Q: What does r²SCAN give for MgLu2HfO6 in R3?
A: The calculated direct gap Eg,dir is 5.174 eV.

Q: What does M06-SX give for monoclinic NiP2 in C2/c (-1.5% biaxial strain in the (010) plane)?
A: The calculated direct gap Eg,dir is 1.537 eV.
Measurements on unstrained NiP2 (C2/c) find an optical gap of 0.73 eV (298 K).

Task: estimate the DFT-LDA result for GaBAs2 in R3m.
Answer: calculated direct gap Eg,dir 0.417 eV

Q: What does HSE give for GeBi4Te7 in P-3m1?
A: The calculated direct gap Eg,dir is 0.951 eV.
In experiments on GeBi4Te7 (P-3m1), the band gap is 0.21 eV (electrical resistivity).

Q: What does WC give for AlZnAsS in R3m ((0001) biaxial strain, ε = -3.6%)?
A: The calculated direct gap Eg,dir is 1.264 eV.

Task: estimate the GFN1-xTB (tight binding) result for c-titanium disulfide ([110], [001] shear strain component = +2.25%).
Answer: calculated direct gap Eg,dir 0.212 eV

Q: What does RS-DDH+SOC give for SrBi2O4 in C2/m (-1% uniaxial strain along [001])?
A: The calculated direct gap Eg,dir is 4.146 eV.

Q: What does r²SCAN give for lime (calcium oxide) (at 8 GPa)?
A: The calculated direct gap Eg,dir is 4.532 eV.
Experiment gives CaO (NaCl type, Fm-3m) at ambient pressure a smallest direct gap of 6.88 eV (single crystal, 2 K, direct gap at X point).

Q: What does DFT-LDA give for ZnRbSb in P-6m2?
A: The calculated direct gap Eg,dir is 0.630 eV.

Q: What does HSE give for SnZn2GeP4 in I-4 ([100], [001] shear strain component = +3.6%)?
A: The calculated direct gap Eg,dir is 1.837 eV.

Q: What does r²SCAN0 give for YRbK2I6 in R3?
A: The calculated direct gap Eg,dir is 5.716 eV.

Task: estimate the HSE result for GaLuO3 in R-3c.
Answer: calculated direct gap Eg,dir 5.600 eV and reciprocal of the direction-averaged inverse hole effective mass 1.125 m_e

Task: estimate the r²SCAN+D3(BJ) result for Bi2OSe2 in C2/m.
Answer: calculated direct gap Eg,dir 1.213 eV

Task: estimate the r²SCAN-L result for Al3PAs2 in P3m1 (under uniaxial strain of -1% in the [1-100] direction).
Answer: calculated direct gap Eg,dir 2.497 eV

Q: What does HSE give for Zn2BeSTe2 in P63mc?
A: The calculated direct gap Eg,dir is 1.514 eV.

Task: estimate the DD-r²SCANH result for Ga2Al3P3Bi2 in Imm2.
Answer: calculated direct gap Eg,dir 0.968 eV

Q: What does HSE give for InNaRb2I4 in P2/m ((100) biaxial strain, ε = +0.75%)?
A: The calculated direct gap Eg,dir is 3.603 eV.

Q: What does DD-RSH-CAM give for Ag3CoC6N6 in P-31m?
A: The calculated direct gap Eg,dir is 7.049 eV.

Task: estimate the r²SCAN result for Li2TlI3 in P-4m2.
Answer: calculated direct gap Eg,dir 3.566 eV

Q: What does r²SCAN give for AuNa2As in Cmcm?
A: The calculated direct gap Eg,dir is 0.611 eV.

Task: estimate the mBJ result for Ca4OS3 in Pmn21.
Answer: calculated direct gap Eg,dir 4.346 eV

Q: What does DFT-LDA give for ZnSr4O5 in I4 (in the Ca4ZnO5 lattice)?
A: The calculated direct gap Eg,dir is 3.108 eV.

Q: What does GW (G0W0 from r²SCAN) give for Cd2BeTe3 in P3m1 ((0001) biaxial strain, ε = -2.4%)?
A: The calculated direct gap Eg,dir is 1.926 eV.

Q: What does GGA-PBEsol give for In3AlGeO8 in Cm?
A: The calculated direct gap Eg,dir is 1.517 eV.

Task: estimate the HSE result for HfLaSbO6 in P312.
Answer: calculated direct gap Eg,dir 5.223 eV

Task: estimate the HSE result for KHBrI in Pm.
Answer: calculated direct gap Eg,dir 4.905 eV

Task: estimate the DFT-LDA result for TlNa2KBrCl3 in Pm ((001) biaxial strain, ε = -3%).
Answer: calculated direct gap Eg,dir 3.433 eV

Task: estimate the GLLB-SC result for aluminum monoxide in Immm (in the GaO lattice).
Answer: calculated direct gap Eg,dir 4.544 eV

Task: estimate the HSE result for CdZn3Te4 in P-4m2 (-0.8% biaxial strain in the (001) plane).
Answer: calculated direct gap Eg,dir 1.996 eV

Q: What does DFT-LDA give for Sr3OS2 in P-3m1?
A: The calculated direct gap Eg,dir is 2.710 eV.

Q: What does GGA-PBEsol give for alpha-quartz silica (under uniaxial strain of +1.5% in the [0001] direction, other dimensions fixed)?
A: The calculated direct gap Eg,dir is 5.976 eV.
In experiments on unstrained SiO2 (P42/mnm), the optical gap is 8.75 eV (single crystal, 290 K, optical absorption threshold).

Q: What does HSE12 give for GeGa2O4 in Ama2 ((010) biaxial strain, ε = -1%)?
A: The calculated direct gap Eg,dir is 5.113 eV.